Calculated properties

PW91 run on In2NSe (R-3m) finished: volume = 19.1 Å^3/atom
TPSS run on Zn4S2SeTe (Pmm2), -1% biaxial strain in the (010) plane finished: volume = 22.3 Å^3/atom
PET-OMAD-S (machine-learned potential) run on InGaSe₃ (P6₃/mmc) finished: volume = 24.6 Å^3/atom
PBE run on Cu2O (Pn-3m) finished: volume = 13.4 Å^3/atom; vs experimental value: volume 12.96 Å³/atom (diffraction)
PET-OMAD-S (machine-learned potential) run on ZrTa₃Si₄C₈ (I4̄m2) finished: volume = 12.4 Å^3/atom
r2SCAN run on TiNb₂TaC₄ (P2/m), +2.4% uniaxial strain along [010] finished: volume = 11.1 Å^3/atom
PET-MAD-S 1.6 (machine-learned potential) run on ordered Hf₀.₅Zr₀.₅Ge₀.₅Si₀.₅O₄ (I4̄), -2.4% uniaxial strain along [001] finished: volume = 10.0 Å^3/atom
PBE run on ordered Sn₁.₅Ge₀.₅SiN₄ (Pm) finished: volume = 13.8 Å^3/atom
optB86b-vdW run on MnAl (Pm-3m) finished: volume = 12.5 Å^3/atom
r2SCAN run on stannite-type copper cadmium tin selenide, +0.5% biaxial strain in the (001) plane finished: volume = 24.7 Å^3/atom; vs experimental value: unstrained Cu2CdSnSe4 (I-42m): volume 24.26 Å³/atom (diffraction)
PW91 run on Na₃Cl₂Br (P6̄m2) finished: volume = 24.5 Å^3/atom
PBEsol run on A-type scandium sesquioxide finished: volume = 10.8 Å^3/atom; vs experimental value: Sc2O3 (Ia-3): volume 11.80 Å³/atom (diffraction)
PBEsol run on HfTi3O8 (C2/m), +4.5% biaxial strain in the (100) plane finished: volume = 11.2 Å^3/atom
rev-vdW-DF2 run on Al₂B₂N₃P (Pmm2), at 2 GPa finished: volume = 11.9 Å^3/atom
PBE+U run on CuZnFeF₆ (P4₂nm) finished: volume = 12.2 Å^3/atom
PET-MAD-S 1.6 (machine-learned potential) run on Nb₆AsP₅ (Cm) finished: volume = 16.2 Å^3/atom